DFT results

Calculations on BLiSe2 in I-42d, #122 (-1.5% [001] uniaxial strain) with DD-r2SCANH yield a lowest photon energy hν with α ≥ 10 μm⁻¹ of 5.033 eV, a R(589 nm) of 17.54 %, a refractive index at 589 nm of 2.441, an extinction coefficient at 589 nm of 0.000, a refractive index at 193 nm of 3.136 and an extinction coefficient at 193 nm of 1.634.
Calculations on In2PdRh in Fm-3m, #225 with GGA-PBEsol yield a lowest zone-centre optic mode frequency (negative when imaginary) of 105.9 cm^-1.
With GGA-PBEsol, we obtain for Al4CoCu3 in P3m1, #156 an electronic density of states near the Fermi level (within about 0.2 eV) of 0.413 states/eV per atom, an electron spin polarization in an energy window around EF of -10.05 % and a largest local magnetic moment (spin contribution) of 0.586 μB.
Calculations on AgAlGeS4 in I-4, #82 (+2% [001] uniaxial strain) with LDA yield a theoretical Eg of 1.96 eV.
Calculations on AgCo2Cu in Cm, #8 with SevenNet-l3i5 (machine-learned potential) yield a heat of formation of 0.15 eV atom⁻¹.
With r2SCAN+SOC, we obtain for FeGeRe in P6_3/mmc, #194 a magnetic moment of 0.98 μB/atom.
Calculations on RuCo6Ag3 in P3m1 (+1.2% uniaxial strain along [1-100]) with HSE06 yield a magnetic moment of 1.43 μB/atom.
Calculations on Al2Ge2InPtSr3 in Amm2, #38 with GGA-PBEsol yield an electronic density of states near the Fermi level (within about 0.2 eV) of 0.405 states/eV per atom.
Calculations on PtRh6 in C2/m, #12 (+1.6% [010] uniaxial strain) with r²SCAN yield an electronic density of states near the Fermi level (within about 0.2 eV) of 1.364 states/eV per atom, a strain energy of 3.360 meV atom⁻¹ and a σ (uniaxial, tension positive) of 4.770 GPa.
Calculations on FOY in P6_3/mmc, #194 with r²SCAN yield a heat of formation of -4.01 eV atom⁻¹. In experiments on FOY (R-3m), the formation enthalpy is -1235 kJ/mol (powder, 298 K, oxide melt drop solution calorimetry).
With LDA, we obtain for C12H12Br2Cl2CuN2 in P-1, #2 (biaxial ε∥ = -1.5%, (001) plane) a theoretical Eg of 0.52 eV.
With sX-LDA, we obtain for Ge2Ir in Fm-3m, #225 an electronic density of states near the Fermi level (within about 0.2 eV) of 0.345 states/eV per atom and an avg. Fermi velocity vF of 9.012 10⁵ m/s.
With rev-vdW-DF2, we obtain for MoTe6W2 in P-6m2, #187 an effective mass of electrons of 0.50 m_e.
With revTPSS, we obtain for AlCu10In in P-62m, #189 an electronic density of states near the Fermi level (within about 0.4 eV) of 0.280 states/eV per atom.
With r²SCAN, we obtain for CdMgSTe in I-4m2, #119 (2 GPa) a volume of 22.7 Å^3/atom.
With HSE06+D3, we obtain for O1-NiO2 a theoretical Eg of 2.66 eV.